Q: What does DD-RSH-CAM with spin-orbit coupling give for Mg2CdAs2 (P3m1)?
A: The calculated band gap E_g is 0.94 eV.

Task: estimate the PBEsol result for As2 Ba1 Os2 (No. 139).
Answer: calculated band gap E_g 0.00 eV

Q: What does HSE06 give for As1 Rb1 Sr1 (No. 62)?
A: The calculated band gap E_g is 1.89 eV.

Task: estimate the HSE06 result for Sr2PbO4 (Pbam).
Answer: calculated band gap E_g 2.75 eV
Measurements on it find an optical gap of 1.75 eV (roughly, at room temperature, by diffuse reflectance, on a powder).